DFT results

Q: What does r2SCAN+rVV10 give for tetragonal Sr₄As₂O (space group I4/mmm)?
A: The calculated band gap E_g is 1.51 eV.

Task: estimate the DFT (r2SCAN) result for tetragonal MnInAs (space group P4/nmm).
Answer: density ρ 5.71 g cm⁻³ and atomization energy per atom 3.05 eV/atom

Q: What does DFT (r2SCAN) give for TiNbC2 (space group R-3m)?
A: The enthalpy of formation is -0.84 eV/atom.

Task: estimate the r2SCAN linear response, mean field result for rhombohedral Mn₂Be₁₇ (space group R-3m) (transition: Curie).
Answer: MFA Curie temperature from linear-response J_ij 1814 K

Task: estimate the r2SCAN+U+rVV10 result for Cs2CoCl6 (space group I4/mmm).
Answer: enthalpy of formation -1.38 eV/atom

Task: estimate the r2SCAN+rVV10 result for monoclinic Na₂CuF₄ (space group P2₁/c).
Answer: calculated band gap E_g 1.67 eV

When CoCl2 (R-3m) is measured, the cohesive energy is 3.42 eV per atom (heats of formation). When CoCl2 (hexagonal, R-3m) is measured, the density is 3.36 g/cm³ (298 K).
Q: What does r2SCAN+rVV10 give for monoclinic CoCl₂ (space group Cm)?
A: The density ρ is 3.48 g cm⁻³, the decomposition energy (negative if stable) is 46 meV/atom and the atomization energy per atom is 3.57 eV/atom.

Task: estimate the DFT (r2SCAN) result for tetragonal NaLiCrAs (space group P4/nmm).
Answer: enthalpy of formation -0.31 eV/atom

Q: What does DFT (PBE) give for D019 WCo3 (space group P63/mmc)?
A: The net spin moment is 0.23 μB per atom.

Task: estimate the hybrid DFT (HSE06) result for KAsSeS (space group Cc).
Answer: calculated lowest direct bandgap 2.17 eV

Q: What does r2SCANh give for tetragonal Na₂CdGeO₄ (space group I-42m)?
A: The volume is 14.2 A^3/atom.

Q: What does rev-vdW-DF2 give for vacancy-ordered double perovskite Rb₂SnBr₆?
A: The density ρ is 4.24 g cm⁻³ and the decomposition energy (negative if stable) is -83 meV/atom.

Task: estimate the r2SCAN+U result for Rb2MoBr4 (space group P4/mmm).
Answer: enthalpy of formation -1.45 eV/atom

Task: estimate the hybrid DFT (HSE06) result for monoclinic Li₇Lu₈AgO₁₆ (space group Cm).
Answer: density ρ 7.83 g cm⁻³ and decomposition energy (negative if stable) 31 meV/atom

Task: estimate the DFT (PBE) result for tetragonal ReGaSi (space group P4/nmm).
Answer: density ρ 11.28 g cm⁻³, decomposition energy (negative if stable) -32 meV/atom and atomization energy per atom 5.30 eV/atom

Task: estimate the hybrid DFT (HSE06) result for KBeAs (space group P-6m2).
Answer: calculated lowest direct bandgap 1.82 eV

Q: What does r2SCAN+rVV10 give for vacancy-ordered double perovskite Rb2HfCl6 (space group Fm-3m)?
A: The density ρ is 3.70 g cm⁻³, the decomposition energy (negative if stable) is -108 meV/atom and the atomization energy per atom is 4.16 eV/atom.

Q: What does PBEsol+DMFT at 600 K, paramagnetic give for CdMn6O8 (space group Fm-3m) (double counting: following, kelvin: 600)?
A: The gap in the paramagnetic DMFT spectral function is 0.0 eV, the largest long-time local moment (z component, paramagnetic DMFT) is 4.6 μB and the largest equal-time local moment along one axis in DMFT is 4.61 μB.

Measurements on BiSeI (Pnma) find a band gap of 1.29 eV (powder, diffuse reflectance).
Q: What does DD-RSH-CAM with spin-orbit coupling give for trigonal BiSeI (space group P3m1)?
A: The calculated band gap E_g is 0.88 eV.

Task: estimate the DFT (r2SCAN) result for cubic MgWPt₆ (space group Fm-3m).
Answer: enthalpy of formation -0.47 eV/atom

Task: estimate the DFT (r2SCAN) result for Li2Co2SnS5 (space group C2).
Answer: net spin moment 0.00 μB per atom

Q: What does r2SCAN+rVV10 give for orthorhombic CaRu₂O₆ (space group Imm2)?
A: The density ρ is 5.30 g cm⁻³ and the atomization energy per atom is 5.20 eV/atom.

Q: What does hybrid DFT (HSE06) give for tetragonal AgAl₃As₂Te₂ (space group P-4m2)?
A: The calculated lowest direct bandgap is 1.67 eV.

Experimentally, CdIn2O4 (spinel, Fd-3m) has a density of 6.92 g/cm³ (powder).
Q: What does DFT (r2SCAN) give for tetragonal CdIn₂O₄ (space group P4₁22)?
A: The density ρ is 6.99 g cm⁻³ and the atomization energy per atom is 4.09 eV/atom.